First-principles data

Ca3Ta2Nb4O12 (Pmm2) was studied in DFT-PBEsol, where its energy of formation equals -2.79 eV/atom. Within r2SCAN+U, LaFeF6 (R-3, No. 148) is found to have a bulk modulus of 89 GPa. Within r2SCAN+rVV10, Sb2Se2S (P63mc) is found to have a shear modulus of 21 GPa and a Young's modulus of 52 GPa. BaB2C8 (Amm2, No. 38) was studied in DFT-HSE06, where its energy of formation equals -0.17 eV/atom. Within DD-RSH-CAM, MgSiN2 (P41212) is found to have a calculated band gap of 5.91 eV. As measured, MgSiN2 (wurtzite-type superstructure, orthorhombic, Pna21) has a band gap of 5.6 eV (powder, X-ray absorption and emission spectroscopy). Within r2SCAN with independent particles and HSE06's gap, β-MgMoO4 is found to have a Abbe number of 30.4, a spread of the onset of absorption between polarisations of 0.18 eV, an electronic permittivity by independent particles of 3.75, a limiting solar efficiency of a film 500 nm thick of 0.0 % and an absorption coefficient at 589 nm of 0.00 per μm. Within DFT-r2SCAN, ordered ZnGa0.5Al1.5 (Cmcm, No. 63) is found to have a mean ε2 of the transitions between bands from 800 to 2500 nm of 146.5, a mean absorption of a small sphere in water from 700 to 1350 nm of 0.6 μm² per μm³ and a mean absorption of a small sphere in water from 400 to 700 nm of 2.1 μm² per μm³. CuGaGe2P4 (P-42m, No. 111) was studied in r2SCAN+rVV10, where its shear modulus equals 59 GPa and its Young's modulus equals 146 GPa.